First-principles data

HSE06 with spin-orbit coupling gives lithium hexafluorogermanate [P321, #150] a theoretical energy gap of 9.15 eV.
HSE06 predicts that Cd2Ge3O8 [P4332, #212] has a theoretical energy gap of 3.63 eV.
r2SCAN predicts that Rb2LaCl5 [Pnma, #62] has a theoretical energy gap of 4.86 eV.
HSE06 predicts that scheelite-type sodium pertechnetate has a theoretical energy gap of 4.21 eV.
r2SCAN predicts that La6ZnSi2 [P-62m, #189] has a theoretical energy gap of 0.00 eV.
HSE06 gives Na4PbSi2Se6 [C2, #5] a theoretical energy gap of 2.72 eV.
HSE06 gives Cd3Te2Se [Imm2, #44] a theoretical energy gap of 1.41 eV.
r2SCAN predicts that Ni5Si [Cmmm, #65] has a theoretical energy gap of 0.00 eV.
HSE06 gives AgIn2AsS2 [Cm, #8] a theoretical energy gap of 0.87 eV.
DD-RSH-CAM with spin-orbit coupling predicts that Li2Ga7 [Cm, #8] has a theoretical energy gap of 0.14 eV.
rev-vdW-DF2 predicts that Ti2Sn [P63/mmc, #194] has a theoretical energy gap of 0.00 eV.
HSE06 with spin-orbit coupling gives α-germanium selenide a theoretical energy gap of 1.36 eV. When it is measured, the band gap is 1.0 eV (single crystal, optical absorption).
HSE06 gives palladium diselenide [C2/c, #15] a theoretical energy gap of 0.70 eV. Experiment gives PdSe2 (distorted pyrite-type orthorhombic, Pbca) a band gap of 0.4 eV.
r2SCAN predicts that In3Se4 [Fd-3m, #227] has a theoretical energy gap of 0.00 eV. As measured, In3Se4 (phase not stated) has an optical gap of 0.55 eV (approximate, self-doped n-type).
HSE06 predicts that ZrAsH [P-6m2, #187] has a theoretical energy gap of 0.11 eV.
HSE06 predicts that K2Sn2S3 [I213] has a theoretical energy gap of 1.54 eV.